Simulation summary

DFT (r2SCAN) predicts that HgSnAs$_{2}$ (I$\bar{4}$2d) has a V/N of 29 Å^3/atom. hybrid DFT (HSE06) gives chalcopyrite LiGaTe$_{2}$ a V/N of 30 Å^3/atom. DFT (r2SCAN) predicts that Y$_{4}$C$_{2}$SBrCl (P6$_{3}$mc) has a V/N of 22 Å^3/atom. DFT (r2SCAN) predicts that YNiSb (F-43m) has a V/N of 21 Å^3/atom. Measurements on it find a volume of 20.96 Å³/atom (diffraction). DFT (r2SCAN) predicts that HfMo (Pm$\bar{3}$m) has a V/N of 18 Å^3/atom. r²SCAN+U predicts that AgCuRhTiO$_{4}$ (P4/nmm) has a V/N of 15 Å^3/atom. DFT (r2SCAN) gives MgNb (C2/m) a V/N of 20 Å^3/atom. DFT (r2SCAN) predicts that Ba$_{2}$La$_{2}$NiAs$_{4}$ (Fd$\bar{3}$m) has a V/N of 31 Å^3/atom.